First-principles data

Task: estimate the r²SCAN result for FeAlSi (Fddd).
Answer: max. atomic moment 1.42 Bohr magnetons, μ_0M_s 0.41 T, abs((N_↑ − N_↓)/(N_↑ + N_↓)) at EF 26 % and magnetic energy difference ΔE = E_other − EFM (lowest-energy other order) 23 meV per magnetic atom

Q: What does r²SCAN give for HfZr2Ni (Cmcm, orthorhombic)?
A: The net spin moment is 0.00 μB/atom.

Q: What does r²SCAN give for NaFe6Ge6 (Immm, orthorhombic)?
A: The density ρ is 7.30 g/cm3, the energy relative to competing phases is 28 meV per atom, the atomization energy per atom is 4.08 eV per atom and the DOS(EF) is 0.37 per eV per atom.

Task: estimate the r2SCAN+D4 result for the (201) surface of P (C2/m).
Answer: surface energy per unit area 0.15 J/m^2

Q: What does r²SCAN give for SrY2O4 (Pnma)?
A: The density ρ is 5.35 g/cm3, the energy relative to competing phases is -11 meV per atom and the atomization energy per atom is 6.68 eV per atom.
Experimentally, it has a density of 5.28 g/cm³ (ceramic, 298 K, bulk density of sintered sample, 98.8% dense).

Task: estimate the G0W0 for the filled bands (from r2SCAN, with r2SCAN's spin-orbit coupling) result for K2Zn3F8 (C2/m, monoclinic).
Answer: calculated electronic energy gap Eg in the G0W0 approximation 8.83 eV, calculated G₀W₀ quasiparticle gap less the width of the topmost group of valence bands 3.92 eV, energy width of the topmost valence-band complex in one-shot GW 4.91 eV, calculated excess of Eg over the outer-core-to-VBM energy separation at the G0W0 level -2.40 eV, E_VBM − E_core for the outermost core band (G0W0) 11.23 eV and width of the forbidden region directly above the outer core band 6.31 eV

Task: estimate the HSE result for BaMgF4 (C2/c).
Answer: calculated minimum direct band gap 8.42 eV
Measurements on BaMgF4 (Cmc21) find an optical gap of 9.5 eV (absorption onset from transmission and excitation spectra).

Task: estimate the r²SCAN result for Ra3Si4P6 (P2_1/m, monoclinic).
Answer: bulk modulus B 53 GPa